Calculated properties

According to r2SCAN+rVV10, Cu3BrCl2 [Cmc21] has a magnetic moment of 0.00 μB per atom.
At the r²SCAN level, CaCu5-type GdCu5 shows a magnetic moment of 1.24 μB per atom.
According to r²SCAN, CsBiHf2O6 [Pmn21] has a magnetic moment of 0.00 μB per atom.
According to optB86b-vdW, NbSeS [R3m] has a magnetic moment of 0.00 μB per atom.
According to rev-vdW-DF2, Cs2Se [P-3m1] has a magnetic moment of 0.00 μB per atom.
According to GGA-PBE, GdPdAl [P-62m] has a magnetic moment of 0.00 μB per atom.
At the r²SCAN level, CsAgGeF6 [P312] shows a magnetic moment of 0.00 μB per atom.
According to r²SCAN, Na2Tl3Te3 [I-42m] has a magnetic moment of 0.00 μB per atom.
According to GGA-PBE, YFe4B4 [P42/n] has a magnetic moment of 0.09 μB per atom.
At the GGA-PBE level, NaNiMn2O6 [Cm] shows a magnetic moment of 0.50 μB per atom.
At the GGA-PBE level, CsCu2NbS4 [Ama2] shows a magnetic moment of 0.00 μB per atom.
At the r²SCAN level, GdMoO4Cl [C2/m] shows a magnetic moment of 0.00 μB per atom.
At the r²SCAN level, ScRe5B3 [Fmmm] shows a magnetic moment of 0.00 μB per atom.
At the r²SCAN level, V6FeRh [Pm-3] shows a magnetic moment of 0.00 μB per atom.
At the r2SCAN+U level, CaNi(CO3)2 [R-3] shows a magnetic moment of 0.20 μB per atom.
According to r²SCAN, Tl2PbMo2O8 [R-3m] has a magnetic moment of 0.00 μB per atom.
At the r²SCAN level, TaRuGe [Pnma] shows a magnetic moment of 0.00 μB per atom.
At the r2SCANh level, LuSeF [P21/m] shows a magnetic moment of 0.00 μB per atom.
At the r²SCAN level, NaBaTa2O6 [P63/mmc] shows a magnetic moment of 0.00 μB per atom.
According to GGA-PBEsol, LiAsSe2 [Cm] has a magnetic moment of 0.00 μB per atom.
Experiment gives GdScGe (I4/mmm) a net moment of 2.37 μB/atom (from the magnetisation at 70 kOe). According to GGA-PBE, GdScGe [I4/mmm] has a magnetic moment of 2.62 μB per atom.
According to r2SCAN+D4, (SCl2F)(AsF6) [P21] has a magnetic moment of 0.00 μB per atom.
At the r²SCAN level, Th2GeH3 [P-3m1] shows a magnetic moment of 0.00 μB per atom.
At the r2SCAN+rVV10 level, BaZnBr4 [P-421c] shows a magnetic moment of 0.00 μB per atom.